With PBE+SOC, we obtain for face-centered cubic Pt an electronic DOS in a window of about ±0.2 eV centered on the Fermi energy of 1.658 states/eV per atom and a Fermi-surface average of v<sub>F</sub> of 3.831 10⁵ m/s.
With GLLB-SC, we obtain for T2-MgAl<sub>2</sub>C<sub>2</sub> (+2.4% equibiaxial strain in (0001)) a calculated minimum vertical band gap of 4.175 eV.
With PBE+D3(BJ), we obtain for NiAs-type AlP a total density of states (TDOS) at E<sub>F</sub> of 0.163 states/eV per atom, a Fermi-surface average of v<sub>F</sub> of 5.945 10⁵ m/s and an energy difference ΔE with respect to the wurtzite phase of 166.9 meV/atom.
Calculations on the molybdenum chromium nitride Mo<sub>3</sub>CrN<sub>4</sub> (space group C2/m) (at a pressure of 15 GPa) with DFT-PBEsol yield a unit-cell edge length a of 4.787 Å, a unit cell dimension b of 2.760 Å, a c-axis length of 10.90 Å, a ρ of 9.126 g/cm³, a nearest-neighbor distance averaged over all atoms of 2.081 Å and a shortest Mo nearest-neighbour distance of 2.127 Å.
With DFT-PBE, we obtain for the Ti-Cd-Pb compound Ti<sub>2</sub>CdPb (space group Pmmm) (-0.75% equibiaxial strain in (001)) a unit-cell edge length a of 3.061 Å, a unit cell dimension b of 4.204 Å, a c-axis length of 6.122 Å, a ρ of 8.754 g/cm³, a nearest-neighbor distance averaged over all atoms of 2.981 Å and a shortest Pb nearest-neighbour distance of 3.047 Å.
With DFT-PBEsol, we obtain for the Eu-Au-Sn compound EuAu<sub>2</sub>Sn (space group Fm-3m) (-2.4% equibiaxial strain in (110)) a magnetization M of 1.70 μB/atom.
Calculations on the lanthanum scandium aluminum oxide LaScAl<sub>2</sub>O<sub>6</sub> (space group I-42m) with revTPSS yield a cell volume per atom of 10.2 Å3/atom.
Calculations on Ti2Pt3Se10 (space group P-3m1) (+2.4% biaxial strain in the (0001) plane, other dimensions held) with PBE+D3(BJ) yield a nearest-neighbor distance averaged over all atoms of 2.558 Å, a shortest Se nearest-neighbour distance of 2.523 Å and a longest Se–neighbour distance in the first coordination sphere of 2.619 Å.
Calculations on ordered Ta<sub>0.5</sub>Nb<sub>0.5</sub>VN<sub>2</sub> (space group Pmm2) with DFT-PBEsol yield an E<sub>f</sub> of -1.35 eV/atom.
With DFT-PBEsol, we obtain for the tin tungsten oxide SnWO<sub>5</sub> (space group Pmn2<sub>1</sub>) a cell volume per atom of 14.3 Å3/atom.
Calculations on Cd<sub>4</sub>Zn<sub>2</sub>S<sub>3</sub>Se<sub>3</sub> (space group P3m1) with PET-OMAD-S (machine-learned potential) yield an E<sub>f</sub> of -0.62 eV/atom.
Calculations on Al<sub>2</sub>B<sub>2</sub>N<sub>2</sub>AsP (space group P-6m2) with MACE-MPA-0+D3(BJ) (machine-learned potential) (remark: doubtful: it relaxed to a cell whose proportions differ from the given one's by over 8%) yield a lowest optical phonon frequency at Γ (imaginary shown as negative) of -108.7 cm^-1.
With CHGNet 0.3.0 (machine-learned potential), we obtain for the Ta-W-Co compound TaWCo<sub>6</sub> (space group P4/mmm) (-0.8% equibiaxial strain in (001)) a cell volume per atom of 11.8 Å3/atom.
With DFT-PBEsol, we obtain for infinite-layer SrCuO2 (space group P4/mmm) a K<sub>0</sub> of 123 GPa.
With DFT (r2SCAN), we obtain for the sodium gadolinium oxide NaGdO<sub>2</sub> (space group I4<sub>1</sub>/amd) a maximum atom-resolved spin moment of 6.863 Bohr magnetons.
As measured, Mg0.5Zn0.5O (alloy, P63mc) has a band gap of 4.5 eV (film). With GW (G0W0 from PBE), we obtain for ordered Mg<sub>0.5</sub>Zn<sub>0.5</sub>O (space group P3m1) (-0.8% uniaxial deformation along [0001]) a calculated minimum vertical band gap of 3.432 eV.